Computed values

DFT-r2SCAN run on TaCuAl intermetallic (No. 38), external pressure of 2 GPa finished: lattice constant a = 8.001 Å, b = 5.014 Å, length of lattice vector c = 8.494 Å, mass density = 10.58 g/cm3, nearest-neighbor distance averaged over all atoms = 2.545 Å, shortest Ta–neighbor distance in the first coordination shell = 2.837 Å
PET-OMat-S (machine-learned potential) run on Cu4PtNi2Al (R-3m) finished: wavenumber of the lowest-lying optical phonon at the Brillouin zone centre (negative if imaginary) = 80.83 1/cm
DFT-r2SCAN run on VReSe₂S₂, nanosheet, -1% in-plane uniaxial strain perpendicular to the shortest lattice vector finished: computed min. direct gap = 1.302 eV
SevenNet-0 (machine-learned potential) run on scandium ruthenium carbide Sc₃RuC₄ (No. 71) finished: cell volume per atom = 12 Å3/atom [measured: volume 11.51 Å³/atom (293 K, diffraction)]